Computed values

BiPb2ScO6 [Amm2, no. 38] | WC (remark: doubtful: it includes the strain energy of another functional's geometry) | energy of formation: -1.62 eV/atom
MoV2O8, ultrathin sheet, uniaxial strain εxx = +1%, x ∥ shortest lattice vector | DFT (r2SCAN) (remark: doubtful) | electron affinity: 7.17 eV
gray antimony (Sb), P = 3 GPa | PBE+SOC (remark: doubtful) | density of states within about 0.2 eV of the Fermi level: 0.131 states/eV per atom
TiTaO4 [Cmmm, no. 65] | revPBE | energy of formation: -2.84 eV/atom
CoMn2SnO6 [R3] | r2SCAN+rVV10 | net moment: 1.10 μB/atom
FeSi [P2_13, no. 198], lattice fixed to that of RuSi | RPBE | net moment: 0.53 μB/atom; vs lab value: unstrained FeSi (phase not stated): saturation moment per atom 0.1 μB (5 K, disordered alloy, per Fe atom, magnetisation measurements)
In [I4/mmm, no. 139] | MACE-MPA-0 (machine-learned potential) (remark: doubtful) | shear modulus (Hill average): 3.27 GPa | Young's modulus (Hill average): 9.46 GPa | elastic constant C11: 31.06 GPa | elastic constant C12: 28.14 GPa | elastic constant C44: 5.57 GPa | Poisson's ratio (Hill average): 0.446; vs lab value: shear modulus 3.68 GPa (A6), Young's modulus 10.8 GPa (annealed), C11 45.4 GPa (body-centered tetragonal, single crystal, 298 K, adiabatic), C12 39.5 GPa (single crystal, 293 K), C44 6.51 GPa (tetragonal, single crystal), Poisson's ratio 0.455 (A6 (tetragonal))
GeSnS2Se2, sheet, -1.2% uniaxial strain along a shortest lattice vector | GLLB-SC | hole mass (harmonic mean over directions): 0.445 m_e
Nb2Se3Te, ultrathin sheet, under an in-plane biaxial strain of +3% | DFT-PBE | density of states within about 0.2 eV of the Fermi level: 0.868 states/eV per atom | energy relative to the unstrained cell: 18.87 meV/atom | mean in-plane stress, positive in tension: 2.861 N/m
CoMn3N [R3m, no. 160] | DFT-PBEsol (remark: doubtful: it includes the strain energy of another functional's geometry) | energy of formation: 0.18 eV/atom
w-BN, +1% strain applied along the [1-100] axis | DFT-PBEsol | energy relative to the unstrained cell: 1.684 meV/atom | uniaxial stress, positive in tension: 9.039 GPa
AlGa2InO6 [R3, no. 146] | MACE-MPA-0 (machine-learned potential) | elastic constant C44: 74.02 GPa | Poisson's ratio (Hill average): 0.302 | longitudinal speed of sound in a polycrystal: 6.984 km/s | transverse speed of sound in a polycrystal: 3.718 km/s | elastic Debye temperature: 567.5 K
Sn2NiCo [Pmm2, no. 25] | DFT-PBEsol | net moment: 0.10 μB/atom
Sn2GeSi [Pmm2, no. 25], (001) in-plane biaxial strain of +0.75% | DFT-PBEsol | volume: 27.8 Å³/atom
HgZnS2 [P3m1], -1% biaxial strain in the (0001) plane | PET-OMat-S (machine-learned potential) | volume: 23.1 Å³/atom
Hf4CP4 [I4/mmm] | DFT-PBEsol | calculated band gap: 0.00 eV
ZnEuSi [Immm, no. 71], (100) in-plane biaxial strain of +0.8% | DFT-PBEsol | density of states within about 0.2 eV of the Fermi level: 1.736 states/eV per atom | spin polarisation near the Fermi level: 90.74 % | largest spin moment on one atom: 6.504 μB
MnNaF4 [P2_1/c, no. 14], in the ferromagnetic phase | DFT-PBE | largest spin moment on one atom: 3.643 μB; vs lab value: MnNaF4 (P21/c): ordered moment 3.52 μB (for Mn, at a low temperature, by neutron diffraction, on a powder)
BTaO4 [I4_1/amd, no. 141] | DFT-PBE (remark: doubtful: it includes the strain energy of another functional's geometry) | energy of formation: -2.66 eV/atom
CuPt-ordered Ga2PAs [R3m, no. 160], lattice fixed to that of Al2PAs | DFT-PBE | elastic constant C33: 147.6 GPa | elastic constant C44: 40.80 GPa | Poisson's ratio (Hill average): 0.230 | longitudinal speed of sound in a polycrystal: 5.334 km/s | transverse speed of sound in a polycrystal: 3.159 km/s | elastic Debye temperature: 370.9 K
Zr4HfCN4 [R3m, no. 160], (0001) in-plane biaxial strain of -3% | DFT-PBE | strain normal to the (0001) plane: 2.344 %
Rb2InCuCl6 [Fm-3m], -2.4% biaxial strain in the (001) plane | DFT (r2SCAN) | density: 3.683 g/cm³ | mean distance to the nearest neighbour: 2.657 Å | shortest distance from Cu to its first shell of neighbours: 2.399 Å | longest distance from Cu to its first shell of neighbours: 2.678 Å | strain normal to the (001) plane: 3.397 %
Mo3Si5C8 [P3m1, no. 156], biaxially strained by +1.5% in the (0001) plane, cell otherwise fixed | DFT (LDA) | density of states within about 0.4 eV of the Fermi level: 0.411 states/eV per atom | energy relative to the unstrained cell: 6.870 meV/atom | mean in-plane stress, positive in tension: 7.692 GPa
InBAs2 [P3m1, no. 156] | RPBE | volume: 21.7 Å³/atom